Simulation summary

At the PBEsol level, orthorhombic HgCdBa2Se4 (Pmn21) shows a volume per atom of 29.7 Å^3/atom.
In experiments on Ga2Se2Te (I41md), the volume is 28.26 Å³/atom (diffraction). At the PBE+D3(BJ) level, rhombohedral Ga2Se2Te (R-3m) shows a volume per atom of 23.1 Å^3/atom.
According to PBEsol, PtCuGa (F-43m) has a volume per atom of 15.4 Å^3/atom.
At the PBE level, monoclinic TiSi2O6 (C2) shows a volume per atom of 15.4 Å^3/atom.